Computed values

crystal	space group	theory	result	measured
Ce2SiO4Se	Pbcm	r²SCAN+U shifted to the HSE06 gap	refractive index at 589 nm (along a) 2.16; refractive index at 589 nm (along b) 2.11; refractive index at 589 nm (along c) 2.12	-
CdO6V2	C2/m	r²SCAN shifted to the HSE06 gap	refractive index at 589 nm (along b) 2.13; refractive index at 589 nm (at 9° from c) 2.13; refractive index at 589 nm (nearly perpendicular to the bc plane) 2.26	-
CeRuS3	Pnma	r²SCAN shifted to the HSE06 gap	refractive index at 589 nm (along a) 3.33; refractive index at 589 nm (along b) 3.08; refractive index at 589 nm (along c) 2.82	-
Ca4FeO24Si8Zn3	P1	r²SCAN+U shifted to the HSE06 gap	refractive index at 589 nm (at 35° from a) 1.74; refractive index at 589 nm (at 47° from b) 1.75; refractive index at 589 nm (at 47° from c) 1.77	-
ErSe4TbTl2	P2/m	r²SCAN+rVV10 shifted to the HSE06 gap	refractive index at 589 nm (along b) 2.93; refractive index at 589 nm (along a) 2.93; refractive index at 589 nm (perpendicular to the ab plane) 3.06	-
Cs2CuK2RbSb2	R-3m	r²SCAN+rVV10 shifted to the HSE06 gap	refractive index at 589 nm (across c) 3.04; refractive index at 589 nm (along c) 3.78	-
Bi2CdCoO6	P1	r²SCAN+U shifted to the HSE06 gap	refractive index at 589 nm (at 25° from a) 3.22; refractive index at 589 nm (at 10° from c) 3.54; refractive index at 589 nm (at 33° from b) 3.76	-
As2BiO8Y	I-4m2	r²SCAN shifted to the HSE06 gap + spin-orbit coupling	refractive index at 589 nm (across c) 1.99; refractive index at 589 nm (along c) 2.05	-
NaO12P3Sn4	R3c	r²SCAN shifted to the HSE06 gap	refractive index at 589 nm (across c) 1.88; refractive index at 589 nm (along c) 1.89	-
needle-like HfSe3Sr	Pnma	r²SCAN+rVV10 shifted to the HSE06 gap	refractive index at 589 nm (along a) 3.85; refractive index at 589 nm (along b) 3.71; refractive index at 589 nm (along c) 3.69	-
CaCs3F9Hg2	P-3m1	r²SCAN shifted to the HSE06 gap	refractive index at 589 nm (across c) 1.63; refractive index at 589 nm (along c) 1.62	-
RbNa3Cu2P2	Pm	r²SCAN shifted to the HSE06 gap	refractive index at 589 nm (at 18° from a) 2.74; refractive index at 589 nm (at 34° from c) 3.16; refractive index at 589 nm (along b) 4.09	-
InNaS4Si	Cmcm	r²SCAN shifted to the HSE06 gap	refractive index at 589 nm (along a) 2.10; refractive index at 589 nm (along b) 2.27; refractive index at 589 nm (along c) 2.30	-
Tl3NdDy2Te6	C2/m	r²SCAN+rVV10 shifted to the HSE06 gap	refractive index at 589 nm (along b) 3.54; refractive index at 589 nm (along a) 3.54; refractive index at 589 nm (perpendicular to the ab plane) 3.58	-
AlCsO4Ti	Imm2	r²SCAN shifted to the HSE06 gap	refractive index at 589 nm (along a) 1.71; refractive index at 589 nm (along b) 1.70; refractive index at 589 nm (along c) 1.73	AlCsO4Ti (alloy, Imma): refractive index = 1.727 (at 589 nm, greatest principal value, immersion), refractive index = 1.725 (at 589 nm, middle principal value, immersion)
NaNpI4	C2/m	r²SCAN+rVV10 shifted to the HSE06 gap	refractive index at 589 nm (at 3° from a) 2.02; refractive index at 589 nm (nearly perpendicular to the ab plane) 2.12; refractive index at 589 nm (along b) 2.24	-
KTeO2Br	P21/m	r²SCAN shifted to the HSE06 gap	refractive index at 589 nm (at 42° from c) 1.89; refractive index at 589 nm (along b) 2.00; refractive index at 589 nm (at 33° from a) 2.12	-
C10H12S4	P-1	r²SCAN+rVV10 shifted to the HSE06 gap	refractive index at 589 nm (at 26° from c) 1.68; refractive index at 589 nm (perpendicular to the ac plane) 2.09; refractive index at 589 nm (at 36° from a) 2.26	-
CDy2F2	P-3m1	r²SCAN shifted to the HSE06 gap	refractive index at 589 nm (across c) 3.50; refractive index at 589 nm (along c) 2.55	-
CoMgMn3O8	R-3m	r²SCAN+U shifted to the HSE06 gap	refractive index at 589 nm (across c) 2.55; refractive index at 589 nm (along c) 2.24	-
Li8CoN3	C2/m	r²SCAN shifted to the HSE06 gap	refractive index at 589 nm (at 16° from c) 2.68; refractive index at 589 nm (at 24° from a) 2.77; refractive index at 589 nm (at 27° from b) 3.00	-
Al2Cl8Yb	I41/acd	r²SCAN+rVV10 shifted to the HSE06 gap	refractive index at 589 nm (across c) 1.63; refractive index at 589 nm (along c) 1.62	-
N2OZr2	Cm	r²SCAN shifted to the HSE06 gap	refractive index at 589 nm (at 4° from a) 2.73; refractive index at 589 nm (along b) 2.85; refractive index at 589 nm (nearly perpendicular to the ab plane) 2.90	-
Cu3Fe2O18Se6	P21/c	r²SCAN+U shifted to the HSE06 gap	refractive index at 589 nm (at 44° from c) 1.97; refractive index at 589 nm (along b) 2.00; refractive index at 589 nm (at 38° from a) 2.07	-
Co(NH3)6(SeCN)Cl2	C2/m	r²SCAN+rVV10 shifted to the HSE06 gap	refractive index at 589 nm (along b) 1.71; refractive index at 589 nm (nearly perpendicular to the ab plane) 1.72; refractive index at 589 nm (at 7° from a) 1.88	-
BCu2H2LiO10P2	C2/c	r²SCAN shifted to the HSE06 gap	refractive index at 589 nm (at 3° from a) 1.64; refractive index at 589 nm (along b) 1.70; refractive index at 589 nm (nearly perpendicular to the ab plane) 1.72	-
MnO6PbTl2	R3	r²SCAN shifted to the HSE06 gap	refractive index at 589 nm (across c) 3.38; refractive index at 589 nm (along c) 3.35	-
Fe3Na3O16P4	C2/c	r²SCAN+U shifted to the HSE06 gap	refractive index at 589 nm (along b) 1.72; refractive index at 589 nm (along c) 1.73; refractive index at 589 nm (along a) 1.77	-
CsKLi4Sb2	Pmm2	r²SCAN+rVV10 shifted to the HSE06 gap	refractive index at 589 nm (along a) 2.90; refractive index at 589 nm (along b) 3.18; refractive index at 589 nm (along c) 3.16	-
B2CeO6Rb3	P-3m1	r²SCAN+U shifted to the HSE06 gap	refractive index at 589 nm (across c) 1.67; refractive index at 589 nm (along c) 1.63	-
C22H18CuN10O14S4	P-1	r²SCAN+rVV10 shifted to the HSE06 gap	refractive index at 589 nm (at 46° from a) 1.67; refractive index at 589 nm (at 42° from b) 2.09; refractive index at 589 nm (at 41° from c) 2.13	-
KRb2S4Sb	I-42m	r²SCAN+rVV10 shifted to the HSE06 gap	refractive index at 589 nm (across c) 2.07; refractive index at 589 nm (along c) 2.08	-